Simulation summary

DFT (r2SCAN) predicts that HfSi$_{2}$GeO$_{8}$ [Cmm2] has a ρ of 6.463 g/cc, a mean nearest-neighbour distance of 1.816 Å, a unit-cell parameter a of 6.114 Å, a cell parameter along the b axis of 6.326 Å, a length of lattice vector c of 5.783 Å and a mean distance d$_{avg}$ of the 6 nearest atoms from the Si site of 1.814 Å.

hybrid DFT (HSE06) gives FePdNi [I4mm] a lowest zone-center optical phonon frequency (negative if imaginary) of 129.0 1/cm.

SCAN predicts that β-HgS (+1% strain along the [001] axis, no transverse cell relaxation) has a total energy per atom referenced to zero strain of 0.281 meV per atom and a uniaxial stress σ (positive in tension) of 0.678 GPa.

DFT (LDA) gives MgLaPt2P2 [P-3m1] a mean density of states in a window of roughly ±0.2 eV centred on E$_{F}$ of 0.279 states/eV per atom.

PET-MAD-S 1.6 (machine-learned potential) predicts that Sr$_{2}$Y [R-3m] has an E$_{f}$ of 0.19 eV per atom.

PET-OMAD-S+D3(BJ) (machine-learned potential) gives ordered K$_{0.5}$Na$_{0.5}$ZnAs [P-3m1] an E$_{f}$ of -0.39 eV per atom.

vdW-DF-cx predicts that Mg$_{2}$NiN$_{2}$ [C2/m] ((001) plane strained biaxially by +3%) (remark: doubtful: it relaxed to a cell whose proportions differ from the given one's by over 8%) has a cell volume per atom of 12.4 Å3/atom.

hybrid DFT (HSE06) predicts that GaNbO4 [I-4] (+2% uniaxial strain along [110]) has a cell volume per atom of 24.9 Å3/atom. In experiments on unstrained GaNbO4 (C2), the volume is 12.59 Å³/atom (diffraction).